First-principles data

PBEsol+U run on CdHg2Zn3Te6 (P3m1, #156) finished: mean atomic volume = 31.0 Å^3/atom
PBEsol+D3(BJ) run on ordered Mg0.2Hg0.8S0.8Se0.2 (R3m, #160), +0.8% biaxial strain in the (0001) plane finished: mean atomic volume = 25.2 Å^3/atom
r²SCAN run on Fe3Ge (Pm-3m, #221) finished: mean atomic volume = 12.3 Å^3/atom [experiment: Fe3Ge (P63/mmc): volume = 12.21 Å³/atom (diffraction)]
r2SCAN+D3(BJ) run on CsRbHOCl (P1, #1), -0.75% biaxial strain in the (001) plane finished: mean atomic volume = 26.3 Å^3/atom
r²SCAN run on Sr2CdAu (Amm2, #38) finished: mean atomic volume = 32.3 Å^3/atom
HSE run on TaMo3Ni2 (Fmm2, #42) finished: mean atomic volume = 14.2 Å^3/atom
LDA run on Ca4CuZn (P4/mmm) finished: mean atomic volume = 26.6 Å^3/atom
LDA run on zinc-blende GaSb (F-43m), -3% biaxial strain in the (110) plane finished: mean atomic volume = 26.7 Å^3/atom
r2SCAN+rVV10 run on BeAl2Se4 (I-4, #82) finished: mean atomic volume = 22.1 Å^3/atom
LDA run on CuRh2Zn (I-4m2, #119) finished: mean atomic volume = 12.7 Å^3/atom
HSE run on TiW (I4/mmm) finished: mean atomic volume = 16.1 Å^3/atom
PET-MAD-S 1.6 (machine-learned potential) run on MgP4 (P2_1/c, #14), at 10 GPa finished: mean atomic volume = 17.6 Å^3/atom [experiment: MgP4 (P21/c) at ambient pressure: volume = 19.46 Å³/atom (diffraction)]
AM05 run on Mg2SiO4 (I-42d) finished: mean atomic volume = 11.0 Å^3/atom [experiment: Mg2SiO4 (Pnma): volume = 10.37 Å³/atom (diffraction)]
r²SCAN run on TlHF2 (R-3m, #166), -0.5% uniaxial strain along [0001] finished: mean atomic volume = 19.4 Å^3/atom
r²SCAN run on BaLuCu2Ge2 (P-3m1, #164) finished: mean atomic volume = 21.5 Å^3/atom
AM05 run on Pb3SnSTe3 (R3m) finished: mean atomic volume = 30.9 Å^3/atom
LDA run on Cu3Au-type TiZn3 finished: mean atomic volume = 13.8 Å^3/atom [experiment: volume = 15.20 Å³/atom (diffraction)]
r²SCAN run on LiScSTe (P3m1) finished: mean atomic volume = 24.0 Å^3/atom
HSE run on TiNb2VN4 (Pmm2, #25) finished: mean atomic volume = 9.7 Å^3/atom
GGA-PBEsol run on PdB4 (R-3m) finished: mean atomic volume = 8.1 Å^3/atom
MACE-MPA-0 (machine-learned potential) run on CaMnSn (P4/nmm, #129) (remark: not the ground state) finished: mean atomic volume = 25.6 Å^3/atom [experiment: volume = 25.16 Å³/atom (diffraction)]
GGA-PBEsol run on ordered In0.25Al0.75As0.75P0.25 (Pm, #6) finished: mean atomic volume = 23.4 Å^3/atom
GGA-PBEsol run on Ni6GeAs (P4/mmm, #123) finished: mean atomic volume = 11.0 Å^3/atom
LAK run on MgGaAlSe3Te (P1, #1) finished: mean atomic volume = 28.3 Å^3/atom
PET-OMAD-S (machine-learned potential) run on rhombohedral Sb finished: mean atomic volume = 29.8 Å^3/atom [experiment: volume = 30.21 Å³/atom (299 K, diffraction)]
PET-MAD-S 1.6 (machine-learned potential) run on Ni2CuSn (I4/mmm, #139), -2% biaxial strain in the (001) plane finished: mean atomic volume = 12.7 Å^3/atom [experiment: unstrained Ni2CuSn (Fm-3m): volume = 13.05 Å³/atom (diffraction)]
r²SCAN run on Hf2TiRh9 (P-3m1, #164) finished: mean atomic volume = 14.7 Å^3/atom
N12 run on Sc6GaN7 (I4/mmm, #139) finished: mean atomic volume = 10.8 Å^3/atom
r²SCAN run on zinc-blende GaN (F-43m, #216), -1% biaxial strain in the (110) plane finished: mean atomic volume = 11.3 Å^3/atom [experiment: unstrained GaN (P63mc): volume = 11.52 Å³/atom (diffraction)]
GGA-PBEsol run on K4CdAs2 (R-3m, #166) finished: mean atomic volume = 37.5 Å^3/atom [experiment: volume = 38.42 Å³/atom (diffraction)]
r²SCAN run on YLaAl4 (F-43m, #216) finished: mean atomic volume = 21.4 Å^3/atom
PET-MAD-S 1.6+D3(BJ) (machine-learned potential) run on LiZrPdAl (F-43m, #216) finished: mean atomic volume = 15.6 Å^3/atom